Simulation summary

Cu12Sn2SiGe [Fmm2, No. 42], -1% (010) biaxial strain; MACE-MPA-0 (machine-learned potential); V/N 13.4 Å³ per atom
CaMg2N2 [P-3m1, No. 164]; PET-OMAD-S (machine-learned potential); V/N 13.0 Å³ per atom
Sr2ZrRuO6 [I4/m], +1.5% uniaxial strain along [100]; GGA-PBE; V/N 13.3 Å³ per atom
Ru2PtCuAl2 [P4/mmm, No. 123]; GGA-PBE; V/N 13.7 Å³ per atom
NbRh [Pmma, No. 51]; GGA-PBE; V/N 16.1 Å³ per atom; vs lab value: volume 15.25 Å³/atom (diffraction)
beta-Sn [I41/amd, No. 141]; LDA; V/N 26.7 Å³ per atom; vs lab value: volume 27.05 Å³/atom (diffraction)
cubic BaSnO3 [Pm-3m, No. 221], +1.2% (110) biaxial strain; rigid-ion Morse (force field); V/N 14.3 Å³ per atom; vs lab value: unstrained BaSnO3 (Pm-3m): volume 13.87 Å³/atom (diffraction)
Mg10GeBi [C2, No. 5], at 3 GPa; GGA-PBE; V/N 21.5 Å³ per atom
Li4WO4 [I4/m, No. 87]; GGA-PBE; V/N 10.7 Å³ per atom
MgCaO2 [R-3m, No. 166]; GGA-PBE; V/N 12.0 Å³ per atom
Ba2SnTiO6 [P4/mmm, No. 123], +3% (110) biaxial strain; SevenNet-0 (machine-learned potential); V/N 14.5 Å³ per atom
Ag5InSn2 [Pmm2, No. 25]; GGA-PBE; V/N 20.7 Å³ per atom
FeVO3 [R3c, No. 161], +3% (0001) biaxial strain; r²SCAN; V/N 10.3 Å³ per atom
Pt2SSe3 [P3m1, No. 156], +1.2% [11-20] uniaxial strain; PBE+D3(BJ); V/N 19.2 Å³ per atom
Ba2MnVO6 [Pmm2, No. 25]; GGA-PBEsol; V/N 12.1 Å³ per atom
TiSSe [P-3m1]; GFN1-xTB (tight binding) (remark: doubtful: it relaxed to a cell whose proportions differ from the given one's by over 8%); V/N 18.2 Å³ per atom